Benchmark for Al8C3N4 (R-3m)

### Lattice constant a
| source | value | notes |
|---|---|---|
| PBEsol | 3.216 Å | calculated |
| r2SCAN | 3.213 Å | calculated |
| experiment | 3.211 Å | 21R |

### Density
| source | value | notes |
|---|---|---|
| r2SCAN | 3.1 g/cm³ | calculated |
| HSE06 | 3.11 g/cm³ | calculated |
| r2SCAN+rVV10 | 3.11 g/cm³ | calculated |
| PBE | 3.04 g/cm³ | calculated |
| PBEsol | 3.087 g/cm³ | calculated |
| experiment | 3.05 g/cm³ | - |

### Volume
| source | value | notes |
|---|---|---|
| MACE-MPA-0 (machine-learned potential) | 11.36 Å³/atom | calculated |
| HSE06 | 10.97 Å³/atom | calculated |
| PBE | 11.22 Å³/atom | calculated |
| r2SCAN+rVV10 | 10.96 Å³/atom | calculated |
| PBEsol | 11.04 Å³/atom | calculated |
| r2SCAN | 11 Å³/atom | calculated |
| experiment | 10.93 Å³/atom | diffraction |

### Lattice constant c
| source | value | notes |
|---|---|---|
| PBEsol | 55.46 Å | calculated |
| r2SCAN | 55.36 Å | calculated |
| experiment | 55.08 Å | 21R |